BiAlPAs [P-4m2], fixed TlAlPAs cell by SCAN => calculated band gap 0.0 eV
MgZrCu4 [F-43m] by HSE06 => calculated band gap 0.0 eV
Nb3Ni [Pm-3n], on the lattice of Nb3Pt by PBEsol => calculated band gap 0.0 eV
FePb2 [Fmmm] by r²SCAN => calculated band gap 0.0 eV
hexagonal diamond silicon [P63/mmc], under biaxial strain of +2% in the (11-20) plane by GW (G₀W₀@r²SCAN) => calculated band gap 0.9 eV; vs experiment: unstrained Si (4-layer polytype, P63/mmc): band gap = 1.2 eV (optical transmission)
BaAg2Si2 [I4/mmm], +1% biaxial strain in the (110) plane by PBEsol => calculated band gap 0.0 eV
YScB4 [P6/mmm] by HSE12 => calculated band gap 0.0 eV
Mg2Hg2ZnS5 [R3m] by PBEsol => calculated band gap 0.8 eV
ordered K1.5Na0.5MoO4 [P-3m1] by DD-r²SCANH => calculated band gap 8.3 eV
MgCuAl [Imma], P = 10 GPa by HSE06 => calculated band gap 0.0 eV
Li2TiO3 [Cmmm] by SCAN+rVV10 => calculated band gap 2.5 eV
La2Ag2SiZn [P3m1] by HSE03 => calculated band gap 0.0 eV
Mg6ZnO7 [R-3m] by DD-r²SCANH => calculated band gap 7.1 eV
Au3Cu2Sn [R32] by optB86b-vdW => calculated band gap 0.0 eV
Rb2CrF4 [I4/mmm] by HSE06 (remark: doubtful) => calculated band gap 1.8 eV
Ta2Ge [I4/mmm], fixed Ta2Sn cell by HSE06 => calculated band gap 0.0 eV; vs experiment: unstrained Ta2Ge (phase not stated): band gap = 0 eV (a metal, no gap)
LiGaSTe [Cc] by DD-RSH-CAM => calculated band gap 3.4 eV
ordered Na0.5Li0.5BeBi [P-3m1] by HSE06 => calculated band gap 0.8 eV
CsAuZnTeSe [C2/m] by LDA => calculated band gap 1.7 eV
AlBP2 [P-4m2] by HSE06 => calculated band gap 1.3 eV
Ru2Si [Fm-3m] by HSE06 => calculated band gap 0.0 eV
FeRu2Co3Ga6 [C2/m] by HSE06 => calculated band gap 0.0 eV
InSbS3 [Cmc21], [010] axis strained uniaxially by +2.4% by PBE0 => calculated band gap 1.8 eV
CsCaCO3F [P-6m2] by r²SCAN => calculated band gap 5.0 eV
tungsten triselenide (WSe3) [Im-3] by LDA => calculated band gap 0.0 eV
Mg2SnPbPAs3 [P1] by PBEsol0 => calculated band gap 1.4 eV
MgO [P42/mnm] by LDA => calculated band gap 3.4 eV; vs experiment: MgO (Fm-3m): band gap = 7.8 eV
ilmenite-type ZnSiO3 [R-3] by HSE06 => calculated band gap 5.9 eV
BeAg2SnTeSe3 [P1] by r²SCAN => calculated band gap 0.8 eV
ordered LiZnP0.5Sb0.5 [R3m] by HSE06 => calculated band gap 0.8 eV
PdCu4Sb [F-43m], at 12 GPa by PBEsol => calculated band gap 0.0 eV
Na2MoF5 [P4/mmm] by DSH (remark: not the ground state) => calculated band gap 6.5 eV